According to DFT (r2SCAN), GaB2N2P (I-4m2) (-1.5% biaxial strain in the (110) plane) has an out-of-plane strain normal to (110) of 1.022 %. According to DFT (PBEsol), ordered Sc0.5Al0.5N (No. 59) (uniaxial strain ∥ [100]: -1.5%) has an E_strained − E_unstrained of 3.450 meV atom⁻¹ and an axial stress under uniaxial loading (tensile positive) of -7.400 GPa. At the DFT (LDA) level, Sc2In3GaN6 (No. 12) shows a conduction-band effective mass of 0.19 mₑ. At the DFT (LDA) level, LiCu2VSe2S2 (P2) (remark: doubtful) shows a low-frequency dielectric constant of 7.2. At the DFT (LDA) level, YNi4Ge (No. 65) shows an E_form of -0.57 eV atom⁻¹. At the TASK level, CaBeSbH (No. 156) shows a conduction-band effective mass of 0.43 mₑ. At the r2SCAN+D4 level, In5As2Sb3 (R3m) (-0.75% biaxial strain in the (11-20) plane) shows an E_strained − E_unstrained of 1.011 meV atom⁻¹ and a mean in-plane stress (negative in compression) of -0.700 GPa. At the r2SCAN+D3(BJ) level, AlN (Fm-3m) shows a volume of 8.1 Å3/atom. When AlN (P63mc) is measured, the volume is 10.43 Å³/atom (diffraction).